GeSi2 in I-4m2, -3% biaxial strain in the (001) plane, other dimensions held / LDA / calculated minimum direct band gap: 0.563 eV
Ca2AlBiO6 in R3 / PBEsol / calculated minimum direct band gap: 2.154 eV
Hf2N2Se in P6_3/mmc, hexagonal, ε_biax = -0.75% in the (0001) plane / DSH / calculated minimum direct band gap: 3.005 eV
ordered SnS0.5Se1.5 in P-1, triclinic / r2SCAN+rVV10 / calculated minimum direct band gap: 0.800 eV
HgMg3S2Se2 in Pmm2, orthorhombic / PBE0 / calculated minimum direct band gap: 2.945 eV
Cd2MgSe4Zn in P-42m, tetragonal / revM11 / calculated minimum direct band gap: 6.377 eV
Al2AsInP2 in I-4m2, tetragonal, ε_biax = -4.5% in the (110) plane / GW (G0W0 from r2SCAN) / calculated minimum direct band gap: 2.204 eV
GeInNaO4 in I-4, tetragonal / evGW0@r2SCAN / calculated minimum direct band gap: 5.327 eV
ordered Ga0.25Al0.75N in R3m, rhombohedral, ε_biax = +2% in the (0001) plane / RS-DDH / calculated minimum direct band gap: 4.748 eV; vs experiment: Ga0.25Al0.75N (alloy, wurtzite, P63mc): band gap 5.25 eV (film, 300 K, deep-UV photoluminescence)
Li2Rb2SeTe in P4mm, tetragonal, using the K2Li2SeTe cell parameters / DD-r2SCANH / calculated minimum direct band gap: 4.424 eV
Au2CdS4Sn in I-42m, tetragonal / HSE06 / calculated minimum direct band gap: 0.310 eV / hole conductivity effective mass (directional harmonic mean): 0.144 m_0
chalcopyrite AGSe, ε_[110] = +2.4%, uniaxial / HSE06 / calculated minimum direct band gap: 1.386 eV / strain energy: 2.384 meV per atom / stress along the uniaxial loading direction (positive for tension): 1.256 GPa; vs experiment: unstrained AgGaSe2 (I-42d): band gap 1.7 eV (optical absorption edge)